Computed values

r2SCAN+rVV10 run on K3Ag2Te2Cl (space group R-3m) finished: bulk modulus = 26 GPa
r2SCAN+rVV10 run on Ta2VFe3Sb3 (space group Imm2) finished: bulk modulus = 189 GPa
PBE run on rhombohedral Cu3Mg2Si (space group No. 166) finished: bulk modulus = 100 GPa
r2SCAN run on orthorhombic B6Cr2ScTi (space group No. 38), spin-restricted finished: bulk modulus = 257 GPa
r2SCAN run on cubic BHfRh3 (space group No. 221) finished: bulk modulus = 243 GPa
r2SCAN run on monoclinic O5Pb2Te (space group No. 15) finished: bulk modulus = 80 GPa
PBE run on tetragonal B2ReTi2 (space group No. 127) finished: bulk modulus = 253 GPa
r2SCAN run on tetragonal AgGePt4Sc (space group No. 123), spin-restricted finished: bulk modulus = 186 GPa
r2SCAN run on hexagonal AgSiY (space group No. 189) finished: bulk modulus = 94 GPa
r2SCAN+rVV10 run on trigonal Ag2PbTe2 (space group No. 164) finished: bulk modulus = 52 GPa
r2SCAN run on orthorhombic Os3ReTh2 (space group No. 63) finished: bulk modulus = 215 GPa
r2SCAN+rVV10 run on hexagonal AsCrTi (space group No. 189) finished: bulk modulus = 128 GPa
r2SCAN run on EuIr2Ga2 (space group I4/mmm) finished: bulk modulus = 116 GPa
r2SCAN+rVV10 run on monoclinic F8GeSc2 (space group No. 9) finished: bulk modulus = 31 GPa
r2SCAN+rVV10 run on orthorhombic AgGa2La (space group No. 63), spin-restricted finished: bulk modulus = 80 GPa
r2SCAN run on hexagonal Hf3O4Ti (space group No. 187) finished: bulk modulus = 225 GPa
r2SCAN run on tetragonal Re3TaV2 (space group No. 123), spin-restricted finished: bulk modulus = 299 GPa
r2SCAN+rVV10 run on trigonal AlLaSiTe (space group No. 164) finished: bulk modulus = 35 GPa
r2SCAN run on monoclinic NNaO2 (space group No. 15) finished: bulk modulus = 29 GPa [lab value: NNaO2 (Imm2): bulk modulus 21.9 GPa (single crystal, X-ray diffraction in a diamond anvil cell)]
PBE run on C15 Ru2Sm finished: bulk modulus = 160 GPa
r2SCAN run on rhombohedral BeLi4N2 (space group No. 166) finished: bulk modulus = 73 GPa
r2SCAN+rVV10 run on rock salt SSr (space group No. 225) finished: bulk modulus = 54 GPa [lab value: bulk modulus 58 GPa]
PBE run on GdIr4Sn2 (space group I4/mcm) finished: bulk modulus = 148 GPa
r2SCAN run on hexagonal B4MnYb (space group No. 191) finished: bulk modulus = 174 GPa